Simulation summary

* tetragonal Ge9Si (I-4, #82): HSE06 computed band gap 0.91 eV
* Y3NiIn5 (P-62m): MACE-MPA-0 (machine-learned potential) (remark: without LO-TO splitting) top optical phonon 163 cm-1
* In5AlGa2PAs7 (Pm): HSE06 lattice constant a 8.355 Å, lattice constant b 4.181 Å, lattice constant c 11.86 Å, density 5.194 g/cm³, mean distance to the nearest neighbour 2.532 Å, β of the conventional cell 90.01 °
* trigonal Hg2CdSeTe2 (P3m1, #156): HSE06 volume 33.2 Å³/atom
* tetragonal carbon disulfide (P4_2/mnm, #136), at 3 GPa: LDA (remark: without LO-TO splitting) top optical phonon 1525 cm-1; vs experiment: CS2 (Cmce) at ambient pressure: highest zone-centre phonon 1530 cm⁻¹ (ATR infrared)
* trigonal Pb5ZnS3Te3 (P3m1, #156): SevenNet-l3i5 (machine-learned potential) volume 30.0 Å³/atom
* CdSc2O4 (Fd-3m), at 4 GPa: r2SCAN shear modulus (Hill average) 56.55 GPa, Young's modulus (Hill average) 153.0 GPa, elastic constant C11 219.7 GPa, elastic constant C12 149.3 GPa, elastic constant C44 77.74 GPa
* monoclinic Cd3Zn3S2Se4 (Pm, #6): PBEsol energy of formation -0.62 eV/atom